DFT results

compound & symmetry & functional & calculated E$_g$ [eV] & expt. \\
\hline
monoclinic Ga4 Hf5 O16 & No. 12 & r²SCAN & 4.16 & - \\
cubic BP & - & r2SCAN+rVV10 & 1.37 & band gap 2.0 eV (298 K) \\
rhombohedral B1 O2 Tl1 & No. 148 & DD-RSH-CAM with spin-orbit coupling & 5.11 & - \\
rhombohedral Ge2 S1 Se1 & No. 160 & HSE & 0.67 & Ge2 S1 Se1 (alloy, Pnma): band gap 1.28 eV (optical absorption) \\
trigonal Ca1 Mg1 Na1 Sb1 Se1 & No. 156 & r²SCAN & 2.02 & - \\
monoclinic B3 Lu1 O6 & No. 9 & HSE & 7.24 & - \\
monoclinic As2 Au1 Cu1 Te2 & No. 9 & HSE & 0.73 & - \\
TiWO5 & P21/c & HSE & 3.88 & - \\
monoclinic Ca2 Cl2 O2 & No. 12 & HSE & 5.59 & - \\
monoclinic As3 Cs2 P4 Tl1 & No. 9 & r2SCAN+rVV10 & 1.58 & - \\
rock-salt CaTe & Fm-3m & r2SCANh & 2.48 & optical gap 4.1 eV \\
C15 ZrFe$_2$ & No. 227 & r²SCAN & 0.00 & - \\
monoclinic Cl2 Ni1 Pt1 S2 & No. 10 & HSE & 1.60 & - \\
monoclinic S1 Se8 & No. 5 & HSE & 1.52 & - \\
rhombohedral Bi3 Li3 Pb1 Te7 & No. 146 & HSE & 1.42 & - \\
cubic perovskite CaNiH$_3$ & - & r²SCAN & 0.00 & - \\
rhombohedral B2 O6 Sr1 Ti1 & No. 148 & DD-RSH-CAM with spin-orbit coupling & 6.85 & - \\
CuSc6S8 & Fm-3m & r2SCAN+rVV10 & 0.00 & - \\
K2OsF6 & P-3m1 & HSE & 2.27 & - \\
triclinic Se1 Si2 Te5 Tl4 & No. 2 & HSE & 1.27 & - \\
tetragonal La1 Sr2 & No. 129 & r²SCAN & 0.00 & - \\
orthorhombic Ga3 Ni8 Ti1 & No. 71 & r²SCAN & 0.00 & - \\
cubic Cl6 Cs2 Mg1 Sn1 & No. 225 & HSE & 3.91 & - \\
trigonal K1 Lu1 O8 W2 & No. 164 & r²SCAN & 5.12 & - \\